formula, space group, system, method, volume per atom [Å³/atom], lab value
Ru2IrNiSi8, "R3m, rhombohedral", at 5 GPa, PET-OMAD-S (machine-learned potential), 14.0, -
In6Se7, "P21/m, monoclinic", (001) in-plane biaxial strain of +0.8%, PET-OMAD-S (machine-learned potential), 25.5, unstrained In6Se7 (P21): volume 25.55 Å³/atom (diffraction)
FeNiB2, "Pmc21, orthorhombic", -1.5% strain applied along the [100] axis, SevenNet-l3i5 (machine-learned potential), 8.1, -
NaScSTe, "R3m, rhombohedral", R3m atomic arrangement with 50% mixed pairs, PET-OMAD-S (machine-learned potential), 23.3, -
BiSbS3, "R3m, rhombohedral", -1.5% strain applied along the [1-100] axis, vdW-DF-cx, 24.8, -
mitrofanovite Pt3Te4, -, (0001) in-plane biaxial strain of -0.8%, LDA, 22.8, unstrained Pt3Te4 (R-3m): volume 23.21 Å³/atom (diffraction)
Cu6Hg3As4S12, R3, -1.5% uniaxial strain along [0001], PBEsol, 19.7, unstrained Cu6Hg3As4S12 (R3): volume 20.31 Å³/atom (diffraction)
2H-tungsten diselenide, -, (0001) in-plane biaxial strain of -1%, PBE+D3(BJ), 19.5, unstrained WSe2 (P63/mmc): volume 20.26 Å³/atom (diffraction)
Ge2Si3C5, P3m1, -3% biaxial strain in the (0001) plane, GFN1-xTB (tight binding), 11.1, -
GeSi2N4, Pm, -1.6% biaxial strain in the (100) plane, PBE, 11.2, -
HfWMo2N4, "P3m1, trigonal", at 10 GPa, MACE-MPA-0 (machine-learned potential), 10.3, -
rhombohedral BiAlO3, R3c, -, SevenNet-0 (machine-learned potential), 11.3, -
RbNaO, "P4/nmm, tetragonal", -, PBEsol, 22.3, -
Ti4CN3, "Cmmm, orthorhombic", -, PBEsol, 9.4, -
CsPb2Cl5, "I4/mcm, tetragonal", at 3 GPa, PBEsol, 26.0, "CsPb2Cl5 (I4/mcm) at ambient pressure: volume 30.19 Å³/atom (223 K, diffraction)"
InGaP2, "P3m1, trigonal", (10-10) in-plane biaxial strain of -2.25%, MACE-MPA-0 (machine-learned potential), 23.2, -